Calculated properties

compound & space group & case & method & result & experimental value \\
\hline
SiO2 & R32 & (10-10) slab, 4.6-Å-thick slab & HSE06@PBE & calculated minimum direct band gap 5.695 eV & bulk SiO2 (P42/mnm): optical gap 8.75 eV (single crystal, 290 K, optical absorption threshold) \\
CdAs2 & I4122 & - & HSE06 & calculated largest eigenvalue gap in the neighborhood of the Fermi level 0.988 eV; calculated ε(lowest unoccupied) − ε(highest occupied) 0.988 eV & band gap 1.0 eV (tetragonal) \\